Task: estimate the PBEsol result for YB6 in Pm-3m (under 10 GPa).
Answer: computed band gap 0.00 eV

Task: estimate the MACE-MPA-0 (machine-learned potential) result for Ba2AlTaO6 in Fm-3m.
Answer: ΔH_f -3.14 eV per atom

Q: What does BLYP give for ZnAg2Ge in F-43m?
A: The ΔH_f is 0.20 eV per atom.

Q: What does PBEsol give for CdZn2SeTe2 in I-4m2 (remark: doubtful)?
A: The ε(0) is 12.1.

As measured, BaFCl (P4/nmm) has a volume of 23.56 Å³/atom (diffraction).
Q: What does PET-OMAD-S (machine-learned potential) give for zhangpeishanite (BaFCl)?
A: The cell volume per atom is 22.7 Å^3/atom.

Task: estimate the PBE result for LaLi in P4/mmm (remark: doubtful: the cell and its end members may not have kept one structure).
Answer: ΔE_mix vs. Fm-3m La and Fm-3m Li 131.8 meV per atom

Task: estimate the PBEsol result for Al3N2P in Imm2.
Answer: G_VRH 79.11 GPa, polycrystalline Young's modulus (Hill) 201.0 GPa, Poisson's ratio (Voigt–Reuss–Hill average) 0.270, hardness (Vickers, empirical estimate) 11.95 GPa, longitudinal wave speed c_L in a polycrystal 9.207 km s⁻¹ and transverse elastic wave velocity in the polycrystal 5.168 km s⁻¹

Task: estimate the PBEsol result for zinc-blende Si0.5Ge0.5 in F-43m ((001) in-plane biaxial strain of -1.6%).
Answer: cell volume per atom 21.0 Å^3/atom